Q: What does GGA-PBEsol give for trigonal AlAs$_{4}$BGa$_{2}$ (#156) (-1.5% [1$\bar{1}$00] uniaxial strain) (remark: without LO-TO splitting)?
A: The highest-frequency Γ mode without LO–TO splitting is 606 cm^-1.

Q: What does rigid-ion Morse (force field) give for BaCaSn2O6 (Fm-3m) (remark: without LO-TO splitting)?
A: The highest-frequency Γ mode without LO–TO splitting is 874 cm^-1.

Task: estimate the PET-OMat-S+D3(BJ) (machine-learned potential) result for O3-type NaO$_{2}$Ru (-1.5% [0001] uniaxial strain) (remark: without LO-TO splitting).
Answer: highest-frequency Γ mode without LO–TO splitting 498 cm^-1

Task: estimate the GGA-PBE result for tetragonal HfO$_{4}$Sn (#113) (remark: without LO-TO splitting).
Answer: highest-frequency Γ mode without LO–TO splitting 748 cm^-1

Task: estimate the GFN1-xTB (tight binding) result for rock-salt titanium(III) nitride (#225) (-1% [110] uniaxial strain) (remark: without LO-TO splitting).
Answer: highest-frequency Γ mode without LO–TO splitting 298 cm^-1

Task: estimate the PET-OMat-S (machine-learned potential) result for orthorhombic HfNb$_{2}$O$_{6}$ (#21) (remark: without LO-TO splitting).
Answer: highest-frequency Γ mode without LO–TO splitting 895 cm^-1

Q: What does SevenNet-0 (machine-learned potential) give for Mg3CdN (Pm-3m) (remark: without LO-TO splitting)?
A: The highest-frequency Γ mode without LO–TO splitting is 315 cm^-1.

Q: What does GGA-PBEsol give for trigonal Cd$_{2}$SSe$_{2}$TeZn$_{2}$ (#156) (in the Hg$_{2}$Zn$_{2}$Se$_{2}$TeS lattice) (remark: without LO-TO splitting)?
A: The highest-frequency Γ mode without LO–TO splitting is 300 cm^-1.

Task: estimate the r²SCAN result for alpha-scandium (pressure: 6 GPa) (remark: without LO-TO splitting).
Answer: highest-frequency Γ mode without LO–TO splitting 273 cm^-1
Experiment gives Sc (P63/mmc) at ambient pressure a highest zone-centre phonon of 230.5 cm⁻¹ (inelastic neutron scattering).

Q: What does PET-OMat-S (machine-learned potential) give for CuAu-ordered AlAs$_{2}$Ga (remark: without LO-TO splitting)?
A: The highest-frequency Γ mode without LO–TO splitting is 358 cm^-1.

Q: What does PET-OMAD-S (machine-learned potential) give for tetragonal indium(II) selenide (#140) (remark: without LO-TO splitting)?
A: The highest-frequency Γ mode without LO–TO splitting is 230 cm^-1.
Experiment gives InSe (γ (3R), R3m) a highest zone-centre phonon of 225 cm⁻¹ (single crystal, A1 nonpolar mode, Raman scattering).

Task: estimate the GFN1-xTB (tight binding) result for rhombohedral B$_{2}$NP (#160) (remark: without LO-TO splitting).
Answer: highest-frequency Γ mode without LO–TO splitting 953 cm^-1

Task: estimate the bond-order (force field) result for rhombohedral CdTe$_{2}$Zn (#160) (remark: without LO-TO splitting).
Answer: highest-frequency Γ mode without LO–TO splitting 226 cm^-1

Q: What does PET-OMAD-S (machine-learned potential) give for CdZnSeTe (P3m1) (remark: without LO-TO splitting)?
A: The highest-frequency Γ mode without LO–TO splitting is 183 cm^-1.

Q: What does GGA-PBEsol give for β-Si3N4 (P63/m) (-1.6% biaxial strain in the (0001) plane) (remark: without LO-TO splitting)?
A: The highest-frequency Γ mode without LO–TO splitting is 1065 cm^-1.
As measured, unstrained Si3N4 (P63/m) has a highest zone-centre phonon of 1047 cm⁻¹ (Raman).

Q: What does DFT-LDA give for trigonal HgPbTe$_{2}$ (#156) (remark: without LO-TO splitting)?
A: The highest-frequency Γ mode without LO–TO splitting is 141 cm^-1.

Q: What does GGA-PBE give for open-framework elemental silicon (Si24) (#63) ((001) plane strained biaxially by -2.25%) (remark: without LO-TO splitting)?
A: The highest-frequency Γ mode without LO–TO splitting is 546 cm^-1.
When unstrained Si (Fd-3m) is measured, the highest zone-centre phonon is 520 cm⁻¹ (Raman scattering).

Q: What does GGA-PBEsol give for B1 caesium chloride ((001) plane strained biaxially by +1%) (remark: without LO-TO splitting)?
A: The highest-frequency Γ mode without LO–TO splitting is 102 cm^-1.
When CsCl (Pm-3m) is measured, the highest zone-centre phonon is 101 cm⁻¹ (film, far-infrared transmission).

Task: estimate the SevenNet-0 (machine-learned potential) result for rhombohedral C$_{4}$PbSi$_{3}$ (#160) (remark: without LO-TO splitting).
Answer: highest-frequency Γ mode without LO–TO splitting 965 cm^-1

Q: What does GGA-PBEsol give for orthorhombic In$_{2}$N$_{4}$ScY (#47) (remark: without LO-TO splitting)?
A: The highest-frequency Γ mode without LO–TO splitting is 566 cm^-1.

Task: estimate the PET-OMat-S (machine-learned potential) result for Gd2MnAlO6 (R-3) (remark: without LO-TO splitting).
Answer: highest-frequency Γ mode without LO–TO splitting 698 cm^-1

Q: What does MACE-MPA-0 (machine-learned potential) give for tetragonal CaO$_{6}$SrZr$_{2}$ (#123) (remark: without LO-TO splitting)?
A: The highest-frequency Γ mode without LO–TO splitting is 798 cm^-1.

Task: estimate the GGA-PBE result for tetragonal Ba$_{2}$O$_{6}$SnZr (#123) (remark: without LO-TO splitting).
Answer: highest-frequency Γ mode without LO–TO splitting 719 cm^-1

Q: What does MACE-MPA-0 (machine-learned potential) give for tetragonal AlLa$_{2}$O$_{6}$Sc (#123) (remark: without LO-TO splitting)?
A: The highest-frequency Γ mode without LO–TO splitting is 711 cm^-1.

Task: estimate the GFN1-xTB (tight binding) result for zinc-blende indium monophosphide (remark: without LO-TO splitting).
Answer: highest-frequency Γ mode without LO–TO splitting 333 cm^-1
In the lab, it shows a highest zone-centre phonon of 304 cm⁻¹ (at room temperature, by Raman scattering, on a single crystal).

Task: estimate the PET-OMat-S (machine-learned potential) result for zinc-blende gallium(III) antimonide (+0.8% [001] uniaxial strain) (remark: without LO-TO splitting).
Answer: highest-frequency Γ mode without LO–TO splitting 211 cm^-1
Measurements on GaSb (F-43m) find a highest zone-centre phonon of 226 cm⁻¹ (by Raman scattering, on a bulk sample).

Task: estimate the PBE+D3(BJ) result for trigonal tellurium ((10$\bar{1}$0) plane strained biaxially by -0.5%) (remark: without LO-TO splitting).
Answer: highest-frequency Γ mode without LO–TO splitting 128 cm^-1
When unstrained Te (crystalline tellurium, P3121) is measured, the highest zone-centre phonon is 142 cm⁻¹ (Raman scattering).

Q: What does GFN1-xTB (tight binding) give for trigonal AlAsIn$_{2}$P$_{2}$ (#156) (remark: without LO-TO splitting)?
A: The highest-frequency Γ mode without LO–TO splitting is 364 cm^-1.

Q: What does DFT-LDA give for tetragonal Ag$_{2}$BKN$_{2}$ (#139) (remark: without LO-TO splitting)?
A: The highest-frequency Γ mode without LO–TO splitting is 1687 cm^-1.

Task: estimate the PET-OMat-S (machine-learned potential) result for Li4AsCl (R-3m) (remark: without LO-TO splitting).
Answer: highest-frequency Γ mode without LO–TO splitting 446 cm^-1

Q: What does PET-OMAD-S+D3(BJ) (machine-learned potential) give for hexagonal B$_{5}$GaN$_{6}$ (#189) (remark: without LO-TO splitting)?
A: The highest-frequency Γ mode without LO–TO splitting is 1476 cm^-1.

Q: What does GGA-PBEsol give for anatase-type zirconium(IV) oxide (#141) (+3% strain along [001], no Poisson relaxation) (remark: without LO-TO splitting)?
A: The highest-frequency Γ mode without LO–TO splitting is 598 cm^-1.
Experiment gives unstrained ZrO2 (monoclinic, P21/c) a highest zone-centre phonon of 753 cm⁻¹ (powder, Raman spectroscopy).